DFT results

When ZrAu2CuZn2 (C2/m) is calculated with MS1, the calculated band gap is 0.0 eV. We ran HISS on TaTiAu8 (Cmmm) and found that its calculated band gap is 0.0 eV. When Au2Ag3 (C2/m) is calculated with HSE12s, the calculated band gap is 0.0 eV. We ran DD-r²SCANH on AlGaN2 (P-4m2) (3/3 superlattice) and found that its calculated band gap is 4.5 eV. We ran r²SCAN+SOC on Ba3SnS4 (Pmm2) and found that its calculated band gap is 1.0 eV. We ran r²SCAN on Al2S2Te (C2/m) and found that its calculated band gap is 1.0 eV. When OsO4 (osmium tetraoxide) (I-42m) (at a pressure of 4 GPa) is calculated with SCAN+rVV10, the calculated band gap is 3.1 eV. When Cd2GeSiAs4 (I-4) is calculated with WC (remark: doubtful: the gap is so narrow that the bands may be crossed or inverted), the calculated band gap is 0.0 eV. We ran HSE06 on BaSrAgZn (R3m) and found that its calculated band gap is 0.0 eV. When Ta2CrCo3 (R-3m) is calculated with HSE06, the calculated band gap is 0.0 eV. We ran PBE0 on Nb2S5 (C2/c) and found that its calculated band gap is 1.6 eV. We ran r²SCAN on Sc6Ga2N (Fm-3m) and found that its calculated band gap is 0.0 eV. When Sc2InYN4 (C2/m) is calculated with GW (G0W0@r²SCAN), the calculated band gap is 1.8 eV. When 2H-tungsten(IV) sulfide (P63/mmc) ((0001)-plane biaxial strain: -0.75%) is calculated with LDA, the calculated band gap is 0.9 eV. In the lab, unstrained WS2 (P63/mmc) shows a band gap of 1.35 eV (indirect, bulk). We ran PBEsol on CaB2SiO6 (R-3) (+2% biaxial strain in (11-20), no Poisson relaxation) and found that its calculated band gap is 5.8 eV. We ran HSE06 on CaMoO4 (calcium molybdenum oxide) (Cmcm) and found that its calculated band gap is 5.2 eV. As measured, CaMoO4 (tetragonal scheelite, I41/a) has a band gap of 4.5 eV (single crystal, optical absorption). When CsYSTe (R3m) is calculated with r²SCAN, the calculated band gap is 1.6 eV. We ran DD-r²SCANH on BeS (beryllium monosulfide) (P4/nmm) and found that its calculated band gap is 5.3 eV. In the lab, BeS (F-43m) shows a band gap of 5.5 eV. When MgNi5 (Cmmm) is calculated with r²SCAN, the calculated band gap is 0.0 eV. When Na2TeBr4I2 (C2/m) is calculated with v2-sregTM, the calculated band gap is 1.9 eV. When CsBrF2 (R-3m) ((0001)-plane biaxial strain: -0.75%) is calculated with HSE06, the calculated band gap is 4.7 eV. We ran LDA on Sc2Pt2BiSb (P-4m2) and found that its calculated band gap is 0.4 eV. When PbN3Cl (P21/m) (+1.6% [001] uniaxial strain) is calculated with PBEsol, the calculated band gap is 2.8 eV. When Pb3HgSTe3 (Amm2) is calculated with PBEsol0, the calculated band gap is 1.6 eV.